| Compound | Symmetry | Case | Method | Remark | Result | expt. |
|---|---|---|---|---|---|---|
| ScAlGa2N4 | R3m, #160 | - | MACE-MPA-0 (machine-learned potential) | - | volume 9.8 Å³/atom | - |
| Hg3S2Se | P3m1, #156 | - | BLYP | doubtful: it includes the strain energy of another functional's geometry | energy of formation -0.37 eV/atom | - |
| Si8CGe7 | Amm2, #38 | +2% uniaxial strain along [100], other dimensions held | PBEsol | - | density of states within about 0.4 eV of the Fermi level 0.086 states/eV per atom; energy relative to the unstrained cell 3.713 meV/atom; uniaxial stress, positive in tension 3.093 GPa | - |
| ZrTa2Si6 | C222, #21 | -2.4% biaxial strain in the (010) plane | r2SCAN | - | longest distance from Zr to its first shell of neighbours 2.902 Å; strain normal to the (010) plane 0.906 % | - |
| vanadium(IV) selenide (VSe2) | P-3m1, #164 | - | HSE06 | not the ground state | largest spin moment on one atom 1.489 μB | - |
| Au4Li | R-3m, #166 | -0.5% biaxial strain in the (0001) plane | SevenNet-l3i5 (machine-learned potential) | - | volume 17.4 Å³/atom | - |
| HfZr3Se8 | P-4m2 | - | SCAN | doubtful: it includes the strain energy of another functional's geometry | energy of formation -1.23 eV/atom | - |
| Mo6C5 | C2/m, #12 | +1.6% biaxial strain in the (001) plane | PBE | - | calculated band gap 0.00 eV | - |
| Ru5GeSi4 | R-3m | - | SevenNet-l3i5 (machine-learned potential) | - | shear modulus (Hill average) 56.49 GPa; Young's modulus (Hill average) 158.2 GPa; elastic constant C11 337.7 GPa; elastic constant C12 224.8 GPa; elastic constant C13 228.6 GPa; elastic constant C33 338.3 GPa | - |
| rutile germanium oxide | P4_2/mnm, #136 | +1.5% uniaxial strain along [110] | PET-OMat-S (machine-learned potential) | - | lowest optical phonon at the zone centre (negative if imaginary) 117.4 cm⁻¹ | - |
| La2NiTiO6 | Fm-3m, #225 | - | vdW-DF-C09 | - | calculated band gap 0.74 eV | - |
| KMnP | P4/nmm, #129 | +3% biaxial strain in the (001) plane, other dimensions held | PET-OMat-S (machine-learned potential) | not the ground state | energy relative to the unstrained cell 5.731 meV/atom; mean in-plane stress, positive in tension 1.127 GPa | - |
| Bi2MoO6 | Cmce, #64 | - | HSE06@PBE | - | calculated band gap 1.02 eV | Bi2MoO6 (orthorhombic, Pca21): band gap = 2.74 eV (powder, UV-vis diffuse reflectance) |
| germanium(II) sulfide (GeS) | - | 2D sheet, on the lattice of GeSe | PBE | - | ionization energy 5.35 eV | - |
| SrAu2 | P6/mmm, #191 | - | PBE+D3(BJ) | without LO-TO splitting | top optical phonon 128 cm-1 | - |
| AgIn | P-3m1, #164 | +1% biaxial strain in the (0001) plane | PBE | doubtful: the k-mesh, or the interpolation on it, may be too coarse | density of states within about 0.2 eV of the Fermi level 0.399 states/eV per atom; mean Fermi velocity 8.823 10⁵ m/s | - |